Calculated properties

formula	space group	system	theory	remark	result	expt.
Tl$_2$HfSe$_3$ (thallium hafnium selenide)	#11	-	DFT-HSE06	-	shortest interatomic contact 2.588 Å	-
Nb$_3$Ti$_3$GeSi$_2$	#189	-	PET-MAD-S 1.6 (machine-learned potential)	-	E$_{form}$ -0.7 eV per atom	-
Cd$_3$Pb$_3$S$_5$Se	#1	v$_\text{Cd}^{0}$ (site 2 of 3), 24-atom cell, from the pure elements	LAK	doubtful: it includes the strain energy of another functional's geometry	formation enthalpy 2.8 eV	-
HfSnGe2O8	Imm2	-	DFT-r2SCAN	-	E$_{form}$ -2.2 eV per atom	-
Y$_5$PtAu$_4$ intermetallic	#123	(101) slab, 3.5 Å film	DFT-PBEsol	-	DOS within ~0.2 eV of E$_F$ 1.359 states/eV per atom	-
RuSn intermetallic	#221	(110) slab, 18.1 Å film	DFT-PBEsol	doubtful	workfunction 4.7 eV	-
MoNb$_2$SiGe	#26	-	PET-OMat-S (machine-learned potential)	-	bulk elastic modulus 188 GPa	-
Hf$_2$Fe$_7$ intermetallic	#12	-	r²SCAN+rVV10	-	DOS within ~0.4 eV of E$_F$ 0.584 states/eV per atom; spin polarisation in the vicinity of the Fermi level -23.20 %; maximum site-projected spin moment 2.723 μ_B	-
BaLi$_2$GeO$_4$	#121	-	DFT-r2SCAN	-	computed lowest direct band-gap energy E$_{dir}$ 4.641 eV	-
β-Al2TiO5	Cmcm	Ni substituting for Al, 1 in 12	DFT-PBEsol	-	M$_{tot}$ per cell 1 μ_B; maximum site-projected spin moment 0.726 μ_B	-
TaNb$_2$Mn$_3$ intermetallic	#123	(110) slab, 4.3 Å film	AM05	-	DOS within ~0.2 eV of E$_F$ 1.224 states/eV per atom; spin polarisation in the vicinity of the Fermi level -32.28 %; maximum site-projected spin moment 1.985 μ_B	-
Sr$_2$TiPtO$_6$ (strontium titanium platinum oxide)	#87	Bi$_\text{Pt}$, 1 in 4	DFT-r2SCAN	doubtful	energy of substitution 0.1 eV	-
InGa3PAs3	R3m	(11-20) surface, 10.1 Å film	DFT-r2SCAN	-	surface energy 0.6 J m⁻²	-
sodalite-type tetracalcium trialuminate	-	Y$_\text{Ca}$, 1 in 8	DFT-HSE06	-	computed widest band gap in the vicinity of the Fermi level 5.198 eV; computed energy separation between the highest filled and lowest empty states 0.000 eV	-
SrTa$_3$O$_6$ (strontium tantalum oxide)	#160	W$_\text{Ta}$, 1 in 15	optB88-vdW	doubtful: it includes the strain energy of another functional's geometry	energy of substitution 2.1 eV	-
GaInNAs	#160	-	DFT-PBEsol	-	atomic volume 19 Å³/atom	-
MnFe$_2$Co$_2$ intermetallic	#156	Al$_\text{Co}$ (site 4 of 4), 25% Al	DFT (LDA)	-	DOS within ~0.4 eV of E$_F$ 1.352 states/eV per atom; spin polarisation in the vicinity of the Fermi level 4.88 %; M$_{tot}$ per cell 3.803 μ_B; maximum site-projected spin moment 1.450 μ_B	-
TaNbRu3Co3	P-4m2	-	DFT-r2SCAN	-	E$_{form}$ -0.1 eV per atom	-
La2GeBr2	P-3m1	Sn substituting for Ge, 1 in 7	HSE06+D3(BJ)	-	computed widest band gap in the vicinity of the Fermi level 0.541 eV; computed energy separation between the highest filled and lowest empty states 0.541 eV	-
MgY$_2$In$_9$ intermetallic	#123	v$_\text{Y}^{0}$, 24-atom cell	r²SCAN+SOC	-	DOS within ~0.4 eV of E$_F$ 0.436 states/eV per atom	-
ordered W$_{0.5}$Mo$_{0.5}$Se$_{1.5}$Te$_{0.5}$	#25	W$_\text{Mo}^{0}$ (site 1 of 2), 24-atom cell, from the pure elements	MACE-MPA-0 (machine-learned potential)	doubtful: it includes the strain energy of another functional's geometry	formation enthalpy 0.4 eV	-
Hf$_2$Co$_3$Ge (hafnium cobalt germanide)	#194	(10-10) slab, 12.9 Å film	DFT-PBEsol	-	computed E$_{gap}$ 0.0 eV	-
Al2SiO5	Pnnm	-	SevenNet-0 (machine-learned potential)	-	E$_{form}$ -3.0 eV per atom	formation enthalpy -2592 kJ/mol (298 K, NIST-JANAF thermochemical tables)
Sc$_3$Te$_4$ (scandium telluride)	#12	(110) slab, 3.9 Å film	DFT (LDA)	doubtful	workfunction 4.2 eV	-